Within GGA-PBEsol, the (100) surface plane of tetragonal Li2CrF6 in P42/mnm (4.6 Å thick film) is found to have a workfunction of 7.54 eV.

The (11-20) surface of MoRu in P-6m2 (6.8 Å film) was studied in GGA-PBEsol, where its workfunction equals 4.23 eV.

Within LDA+U, an isolated sheet of poitevinite (H2CuSO5) (2L) (remark: doubtful) is found to have a workfunction of 6.87 eV.

The (100) surface plane of orthorhombic Ti2Co4AgAl in Cmmm (12.1 Å thick film) was studied in GGA-PBE, where its workfunction equals 4.13 eV.

An indium atom occupying a platinum lattice site in a sheet of PtTe2 (with 25% indium) was studied in GGA-PBEsol, where its workfunction equals 4.77 eV.

Within GGA-PBE, the (001) surface plane of B20 NiSi in P213 (9.0 Å thick film) is found to have a workfunction of 4.72 eV. In the lab, NiSi (Pnma) shows a work function of 4.82 eV.

Within GGA-PBE, the (010) surface plane of orthorhombic Ta2AsP in Imm2 (6.8 Å thick film) is found to have a workfunction of 4.75 eV.

The (100) surface plane of orthorhombic Ti3MoN2 in Imm2 (8.2 Å thick film) was studied in GGA-PBE, where its workfunction equals 3.56 eV.

The (11-20) surface plane of trigonal SrSi2 in P-3m1 (5.9 Å thick film) was studied in GGA-PBE, where its workfunction equals 3.57 eV.

Within GGA-PBE, a (110) slab of HgMgS2 (roughly 11 Å in thickness, a {100} face of the cubic parent, outermost mercury substituted with lead) is found to have a workfunction of 3.71 eV.

Within PW91, the neutral sulfur vacancy in a sheet of NbS2 (36-atom simulation cell) is found to have a workfunction of 5.89 eV.

The (110) surface of Heusler TiFe2Sn in Fm-3m (10.5 Å film) was studied in GGA-PBE (remark: doubtful), where its workfunction equals 4.34 eV.

Within GGA-PBE, the (010) surface of FeNiB2 in Amm2 (7.3 Å film) is found to have a workfunction of 4.69 eV.

The (001) surface plane of monoclinic IrCoSi2 in P21 (9.2 Å thick film) was studied in r2SCAN+rVV10, where its workfunction equals 4.75 eV.

The (100) surface plane of orthorhombic RhCuF8 in Imm2 (9.3 Å thick film) was studied in r2SCAN+rVV10, where its workfunction equals 8.92 eV.

The (010) surface plane of orthorhombic TaFeP in Pnma (3.5 Å thick film) was studied in DFT-LDA (remark: doubtful), where its workfunction equals 4.83 eV.

Within r²SCAN, the (11-20) surface of Li2Si in R-3m (6.5 Å film) is found to have a workfunction of 3.54 eV.

Within GGA-PBE, the (100) surface plane of monoclinic Cu3Al4 in C2/m (8.8 Å thick film) is found to have a workfunction of 4.32 eV.

Within GGA-PBEsol, the (110) surface of CoAgAl2 in P4mm (4.5 Å film) is found to have a workfunction of 4.57 eV.

Within PW91, the (11-20) surface of TaS in P-6m2 (9.8 Å film) is found to have a workfunction of 4.05 eV.

Within r2SCAN+rVV10, the (100) surface of TaWMo in I4mm (6.4 Å film) is found to have a workfunction of 4.39 eV.

The (10-10) surface plane of trigonal CoCu in P-3m1 (8.7 Å thick film) was studied in GGA-PBE, where its workfunction equals 4.74 eV.

The (100) surface plane of orthorhombic NbTiO4 in Cmmm (10.0 Å thick film) was studied in GGA-PBE, where its workfunction equals 4.73 eV.

The (110) surface plane of L10 NiZn (5.8 Å thick film) was studied in GGA-PBE, where its workfunction equals 4.51 eV.

A (10-10) slab of NiTe2 (thickness ≈ 10 Å) was studied in GGA-PBE, where its workfunction equals 4.68 eV.

Within DFT-LDA, an isolated sheet of 1T-CrTe2 (4L) is found to have a workfunction of 5.29 eV.

The (11-20) surface plane of hexagonal Fe2SeTe in P-6m2 (8.0 Å thick film) was studied in WC, where its workfunction equals 5.00 eV.

The (0001) surface plane of alpha-Bi (15.5 Å thick film) was studied in GGA-PBEsol (remark: doubtful), where its workfunction equals 4.14 eV. Measurements on Bi (rhombohedral, R-3m) find a work function of 4.4 eV (photoelectric).

Within DFT-LDA, an isolated sheet of trigonal VSe2 in P-3m1 (4L) (remark: not the ground state; doubtful) is found to have a workfunction of 5.34 eV. In experiments on VSe2 (P-3m1), the work function is 5 eV (film, 1 layer, 300 K, synchrotron photoemission).

A (100) slab of YMnAl (approximately 10 Å thick, indexed in the ordered unit cell, with Ga on the outermost Al sites) was studied in r²SCAN (remark: doubtful), where its workfunction equals 3.55 eV.

The (010) surface plane of monoclinic Ga2Al3 in C2/m (5.9 Å thick film) was studied in GGA-PBE, where its workfunction equals 4.24 eV.

The (001) surface plane of B11 ZrAg (6.5 Å thick film) was studied in GGA-PBEsol, where its workfunction equals 4.02 eV.